Computed values

| formula | symmetry | system | functional | remark | result | measured |
|---|---|---|---|---|---|---|
| La3NbO7 | Pnma, No. 62 | - | DD-r2SCANH | - | calculated direct band gap 5.003 eV | - |
| MgHg2Zn3Te6 | P3m1, No. 156 | - | HSEsol | - | calculated direct band gap 1.027 eV | - |
| AlS | I4/mmm, No. 139 | - | HSE | - | calculated direct band gap 2.214 eV | - |
| Se2S | P21 | - | GLLB-SC | - | calculated direct band gap 2.827 eV | - |
| BeCdHgSe3 | P3m1 | +1% biaxial strain in the (0001) plane | ωB97X | - | calculated direct band gap 5.594 eV | - |
| C7H9NO6S | P-1, No. 2 | under 1 GPa | HSE06+D3(BJ) | - | calculated direct band gap 4.266 eV | - |
| CaC2-II | - | lattice parameters set to EuC2 values | r2SCAN+SOC | - | calculated direct band gap 2.738 eV | - |
| CuBS2 | P21 | +0.75% uniaxial strain along [001] | DFT-LDA | - | calculated direct band gap 1.264 eV | unstrained CuBS2 (I-42d): band gap = 3.61 eV (powder, UV-Vis diffuse reflectance) |
| LaAuSe2 | Pc, No. 7 | - | GGA-PBEsol | - | calculated direct band gap 1.804 eV | - |
| C7H7ClO4 | P-1 | +3% biaxial strain in the (010) plane | HSE06+D3 | - | calculated direct band gap 3.959 eV | - |
| CS2 | P4_2/mnm, No. 136 | under 0.5 GPa | HSE12s | - | calculated direct band gap 3.666 eV | - |
| SiCl2F3At | Cmce, No. 64 | under 0.5 GPa | HSE06+D3 | doubtful: the cell isn't fully relaxed | calculated direct band gap 3.514 eV; directionally averaged hole effective mass (harmonic mean) 1.237 m₀ | - |
| Ba2CdS3 | Pnma | - | HISS | - | calculated direct band gap 3.403 eV | - |
| cubic Ba2BiTaO6 | Fm-3m, No. 225 | under 5 GPa | WC | - | calculated direct band gap 2.405 eV | Ba2BiTaO6 (R-3): band gap = 3.2 eV (film, 40 nm, optical absorption) |
| Cu4PbSiS4Se2 | Cm | -3.6% biaxial strain in the (001) plane | HISS | doubtful | calculated direct band gap 0.331 eV | - |
| 36H-SiC | P3m1, No. 156 | - | GFN1-xTB (tight binding) | - | calculated direct band gap 2.928 eV | SiC (cubic, F-43m): smallest direct gap = 6.0 eV (300 K) |
| ScGaAl2N4 | Cmmm, No. 65 | under 6 GPa | WC | - | calculated direct band gap 2.182 eV | - |
| CsRbV2N4 | F-43m, No. 216 | (001) biaxial strain, ε = -3.6% | HSE12 | - | calculated direct band gap 1.487 eV | - |
| Pb2Zn2SeTe3 | P-4m2, No. 115 | - | AM05 | - | calculated direct band gap 0.996 eV | - |
| Cd2Pb3S3Se2 | R-3m, No. 166 | - | GGA-PBEsol | - | calculated direct band gap 0.630 eV | - |
| CBrN | Pmmn, No. 59 | (010) biaxial strain, ε = +1.6% | r²SCAN | - | calculated direct band gap 5.570 eV | - |
| NOCl | Pnma, No. 62 | under 1 GPa | HSE06+D3 | - | calculated direct band gap 2.924 eV | - |
| MgCdZn4O6 | P3, No. 143 | - | r²SCAN | - | calculated direct band gap 1.362 eV | - |
| C2N2Se3 | Pnma | at 2 GPa | DD-r2SCANH | - | calculated direct band gap 3.563 eV | - |
| Li2MgBr4 | Cmmm | +0.8% uniaxial strain along [010] | Hartree-Fock | - | calculated direct band gap 12.61 eV | - |
| Bi3SbO2S4 | Cm, No. 8 | under 3 GPa | HSE | - | calculated direct band gap 1.811 eV | - |
| BeCN2 | I-42d, No. 122 | (001) biaxial strain, ε = +1.5% | GGA-PBEsol | - | calculated direct band gap 4.393 eV | - |
| SnS2 | Fd-3m, No. 227 | [001], [110] shear strain component = +3.6% | r²SCAN | - | calculated direct band gap 1.470 eV | unstrained SnS2 (CdI2 type (C6), P-3m1): smallest direct gap = 2.88 eV (direct transition, optical absorption) |
| Cu4AlGa2BS8 | C2, No. 5 | (001) biaxial strain, ε = -1.5% | PBE0 | - | calculated direct band gap 3.518 eV | - |
| GeSb4Se7 | P-3m1, No. 164 | +1.5% strain along [1-100], no Poisson relaxation | HSE | - | calculated direct band gap 0.401 eV | - |
| InGaAl5P7 | R3m, No. 160 | - | DD-r2SCANH | - | calculated direct band gap 2.605 eV | - |
| Sr3SnGe5P6 | Cm, No. 8 | - | HSE | - | calculated direct band gap 0.574 eV | - |